Calculations on Cd3Zn3Co2Mg4 (R-3m, No. 166) (1:1 superlattice) with r2SCAN meta-GGA yield a magnetic moment of 0.27 μB/atom.
Calculations on GaCuCoRu (P4mm, No. 99) with vdW-DF-cx yield a magnetic moment of 0.36 μB/atom.
Calculations on FePtNiCu (I-4m2) with PBEsol+SOC yield a magnetic moment of 0.97 μB/atom.
Calculations on LuGdO3 (P-3m1, No. 164) (2:2 superlattice) with WC yield a magnetic moment of 1.40 μB/atom.
Calculations on Ga2ZnIr4Fe (P4/mmm, No. 123) with DFT-LDA yield a magnetic moment of 0.51 μB/atom.
With TASK, we obtain for CdMnSe2 (P-6m2, No. 187) (2:2 superlattice) (remark: not the ground state) a magnetic moment of 1.25 μB/atom.
With GGA-PBEsol, we obtain for Fe2MnSi (P4/mmm, No. 123) a magnetic moment of 1.36 μB/atom. In experiments on Fe2MnSi (Fm-3m), the saturation moment per atom is 0.4625 μB (2 K, spontaneous magnetization).
Calculations on Ni3CoSe4 (P-43m, No. 215) with HSE06 hybrid DFT (remark: doubtful) yield a magnetic moment of 0.14 μB/atom.
With DFT-LDA, we obtain for Fe2Co2Al3Si (P4/mmm) (4 + 4 superlattice) a magnetic moment of 0.04 μB/atom.
Calculations on MnRb2Br2Cl2 (Cmm2, No. 35) (2:2 superlattice) with DD-r2SCANH (remark: not the ground state) yield a magnetic moment of 0.71 μB/atom.
With MS2, we obtain for Ga4Co3Mn (P4/mmm, No. 123) a magnetic moment of 0.42 μB/atom.
With GGA-PBEsol, we obtain for Co3NiSr4 (Pmm2, No. 25) a magnetic moment of 0.30 μB/atom.
With HSE06 hybrid DFT, we obtain for Li2TiCrSe4 (P2/m) a magnetic moment of 0.50 μB/atom.
Calculations on Al2InGd (P4/mmm, No. 123) with DFT-LDA yield a magnetic moment of 1.72 μB/atom.
With r2SCAN meta-GGA, we obtain for VCa2O3 (P-3m1, No. 164) (remark: not the ground state) a magnetic moment of 0.50 μB/atom.
With PBEsol+SOC, we obtain for NiCo (P4/nmm, No. 129) (2:2 superlattice) a magnetic moment of 1.09 μB/atom. When NiCo (Fm-3m) is measured, the saturation moment per atom is 1.2 μB (extrapolated to 0 K and infinite field, magnetic induction).
Calculations on Fe2WMoTa4 (P4/mmm, No. 123) (2:2 superlattice) with GGA-PBEsol (remark: doubtful: differences from other cells or methods may come from unequal k-meshes, smearings or other settings) yield a magnetic moment of 0.16 μB/atom.
With DFT-LDA, we obtain for Al2CoIr2FeMn2 (P-4m2, No. 115) a magnetic moment of 0.88 μB/atom.
With GGA-PBEsol, we obtain for GaAlCo2Cr2 (Amm2, No. 38) (1:1 superlattice) a magnetic moment of 0.03 μB/atom.
Calculations on CoZr2 (I4/mmm, No. 139) with WC yield a magnetic moment of 0.21 μB/atom.
With PBEsol+SOC, we obtain for PtMnSe4 (C2/m, No. 12) a magnetic moment of 0.49 μB/atom.
With HSE06 hybrid DFT, we obtain for Ti3Zr3CN2 (P-31m, No. 162) (2:2 superlattice) (remark: doubtful: a missing or small moment may come from starting with too little spin, or none) a magnetic moment of 0.00 μB/atom.
With DFT-LDA, we obtain for A15 vanadium-gallium a magnetic moment of 0.00 μB/atom.
With DFT-LDA, we obtain for NiCo3 (C2/m, No. 12) a magnetic moment of 1.32 μB/atom.
With HSE06 hybrid DFT, we obtain for RhMnAu2S4 (P2/c, No. 13) (2:2 superlattice) (remark: doubtful: the cell isn't fully relaxed) a magnetic moment of 0.50 μB/atom.
With r2SCAN meta-GGA, we obtain for BiGd4SbO4 (P4/mmm, No. 123) (1:1 superlattice) a magnetic moment of 2.80 μB/atom.
With rev-vdW-DF2, we obtain for VNbTe4 (P-3m1, No. 164) (1:1 superlattice) a magnetic moment of 0.16 μB/atom.
Calculations on ordered NdIn0.5Al0.5 (P4/mmm, No. 123) with TASK yield a magnetic moment of 1.91 μB/atom.
Calculations on Au2Ti (I4/mmm, No. 139) with WC yield a magnetic moment of 0.10 μB/atom.
Calculations on GaPtCoMn (F-43m, No. 216) with mBEEF yield a magnetic moment of 1.28 μB/atom.